DFT results

* LiNi2Si (space group Fm-3m): AM05 electronic density of states near the Fermi level (within about 0.2 eV) 0.567 states/eV per atom, mean carrier speed at the Fermi energy 5.207 10⁵ m/s
* NaBaAgGeSe4 (space group I-4): SevenNet-0 (machine-learned potential) (remark: without LO-TO splitting) top zone-centre optical mode 236 cm^-1
* LaIrAl3 (space group I4mm): hybrid DFT (HSE06) (remark: without LO-TO splitting) top zone-centre optical mode 334 cm^-1
* MgZn3Te4 (space group P-4m2): PBEsol0 calculated E_g^dir 2.907 eV [experiment: MgZn3Te4 (alloy, F-43m): band gap = 2.4 eV (UV-vis-NIR transmittance)]
* Ta2Mo (space group Cmcm): DFT (PBEsol) electronic density of states near the Fermi level (within about 0.2 eV) 0.817 states/eV per atom
* Cu3AsS2Se2 (space group C2): r2SCAN+D3(BJ)-ATM volume per atom 19.4 Å³/atom
* BaY2S2Se2 (space group Cccm): DFT (PBEsol) electron band mass 0.62 m₀
* La3Y3InGa2Ge3 (space group C2): MACE-MPA-0 (machine-learned potential) isotropic shear modulus μ (Hill approximation) 33.99 GPa, VRH Young's modulus 85.46 GPa, highest Γ-point phonon frequency of the simulation cell 173.3 cm^-1, mixing enthalpy with respect to Amm2 LaYGaGe and Amm2 LaYInGe 5.645 meV per atom, Poisson's ratio (Voigt–Reuss–Hill average) 0.257, longitudinal sound speed in the polycrystalline material 4.129 km/s
* Cu2HgSnSe2Te2 (space group Fmm2): DFT (r2SCAN) first-shell Cu bond distance (max.) 2.561 Å
* CuNi2Co (space group P4/mmm): DFT (r2SCAN) electronic density of states near the Fermi level (within about 0.4 eV) 0.808 states/eV per atom, spin polarisation in the vicinity of the Fermi level -66.70 %, highest Γ-point phonon frequency of the simulation cell 296.6 cm^-1, max. atomic spin moment m_s 2.088 μB
* HfTiAu2 (space group P4mm), at 2.5 GPa: mBEEF electronic density of states near the Fermi level (within about 0.2 eV) 0.483 states/eV per atom, mean carrier speed at the Fermi energy 4.639 10⁵ m/s
* Cd3Hg2S4Se (space group R3m): DFT (PBEsol) lowest Γ-point phonon frequency excluding acoustic modes (imaginary reported as negative) 21.65 cm^-1